Calculated properties

[r2SCAN+rVV10] Ta2IrS6 [C2/m]: V/N = 19.6 Å³ per atom
[r2SCAN] Cd₁₁Ba [I4₁/amd, no. 141]: V/N = 23.5 Å³ per atom
[r2SCAN] Al₄Cu₃Ni [P4/mmm, no. 123]: V/N = 12.6 Å³ per atom
[r2SCAN] NiTe [R3m, no. 160]: V/N = 19.1 Å³ per atom; vs expt.: NiTe (P63/mmc): volume = 18.15 Å³/atom (diffraction)
[r2SCAN] CoMgPr₄ [F4̄3m, no. 216]: V/N = 29.3 Å³ per atom
[r2SCAN+rVV10] C12H10N2NiO4 [C2/c]: V/N = 10.9 Å³ per atom
[r2SCAN] CmB₄O₈ [C2/c, no. 15]: V/N = 8.6 Å³ per atom
[r2SCAN] Pd₃Sc₄Ge [R3̄m, no. 166]: V/N = 18.1 Å³ per atom
[r2SCAN] Sr2Rh3O8 [C2/m]: V/N = 13.7 Å³ per atom
[r2SCAN+rVV10] Fr2NbCl6 [Fm-3m]: V/N = 31.0 Å³ per atom
[r2SCAN] Au₅KCs₄ [P4/mmm, no. 123]: V/N = 37.1 Å³ per atom
[r2SCAN+rVV10] CdAg₂Na₂Br₆ [C2/m, no. 12]: V/N = 26.1 Å³ per atom
[r2SCAN] YSrNaH₆ [P3, no. 143]: V/N = 12.5 Å³ per atom
[r2SCAN] AuRu₄Zr₅ [P4/mmm, no. 123]: V/N = 17.9 Å³ per atom
[r2SCAN+rVV10] C5H5BO4 [P21/c]: V/N = 9.3 Å³ per atom; vs expt.: volume = 9.85 Å³/atom (100 K, diffraction)
[r2SCAN] AlNi₂La₅ [I4/mcm, no. 140]: V/N = 27.5 Å³ per atom
[r2SCAN] AlMg₂Sc [Pmmm, no. 47]: V/N = 20.5 Å³ per atom
[r2SCAN] Au₄Pd₈La [I4/mmm, no. 139]: V/N = 17.6 Å³ per atom
[r2SCAN+U] Ti₈Pb₈O₂₃ [Pm, no. 6]: V/N = 13.3 Å³ per atom
[r2SCAN] AlIrRhHf [F4̄3m, no. 216]: V/N = 15.5 Å³ per atom
[r2SCAN+rVV10] K4AuBr3 [Cmmm]: V/N = 35.2 Å³ per atom
[r2SCAN] NiPt3Al2 [Cmmm]: V/N = 13.7 Å³ per atom
[r2SCAN+U] PdCuTlF₅ [Imma, no. 74]: V/N = 15.5 Å³ per atom
[r2SCAN+U] CuFe₂P₃O₁₂ [R3̄c, no. 167]: V/N = 11.8 Å³ per atom
[r2SCAN] ScTi5Zn6 [C2/m]: V/N = 15.9 Å³ per atom
[r2SCAN] AlSc₄C₂Sb [P6̄m2, no. 187]: V/N = 17.8 Å³ per atom
[r2SCAN+U] BaFePO₄F₂ [P2₁/c, no. 14]: V/N = 13.1 Å³ per atom
[r2SCAN] InCsO₂ [I4̄2d, no. 122]: V/N = 21.0 Å³ per atom
[r2SCAN] In₂Mg [Immm, no. 71]: V/N = 24.0 Å³ per atom
[r2SCAN+rVV10] C₁₅H₁₀N₂S [P1̄, no. 2]: V/N = 10.3 Å³ per atom
[r2SCAN] GaCoV [P6₃/mmc, no. 194]: V/N = 12.2 Å³ per atom
[r2SCAN+U] TiBa₂O₃F [P4/nmm, no. 129]: V/N = 16.2 Å³ per atom